First-principles data

Compound, Symmetry, System, observed, Method, Calculated widest gap near the Fermi level [eV], Calculated gap between filled and empty levels [eV]
kesterite CZGeS, I-4, "beryllium dopant on a zinc site, 1 of 4 replaced", "undoped Cu2ZnGeS4 (I-4): band gap = 2.25 eV (single crystal, spectroscopic ellipsometry at room temperature)", RS-DDH, 1.734, 1.734
Cd7HgS7Se, R3m, -, -, HISS+SOC, 1.300, 1.300